DFT results

Within HSE06, cubic Ba₂CaO₆Te in #225 is found to have a calculated band gap Eg of 5.36 eV.
Within HSE06, hexagonal Ac₃AgS₇Sn in #173 is found to have a calculated band gap Eg of 3.26 eV.
Within HSE06, CsNaH2 in Cmce is found to have a calculated band gap Eg of 3.74 eV.
orthorhombic AuCs₃Mn₂O₄ in #53 was studied in r²SCAN, where its calculated band gap Eg equals 1.95 eV.
Cs4CaCdO4 in P21212 was studied in HSE06, where its calculated band gap Eg equals 3.32 eV.
TiCoAs in Pnma was studied in PBE, where its calculated band gap Eg equals 0.00 eV.
Within DD-RSH-CAM with spin-orbit coupling, orthorhombic IO₂PbSb in #63 is found to have a calculated band gap Eg of 2.62 eV. Experiment gives IO2PbSb (alloy, I4/mmm) a band gap of 2.48 eV (UV/Vis diffuse reflectance).
2H-SSeW in #186 was studied in HSE06, where its calculated band gap Eg equals 1.56 eV. In experiments on SSeW (P3m1), the optical gap is 1.84 eV (film, 1 layer, photoluminescence band centre).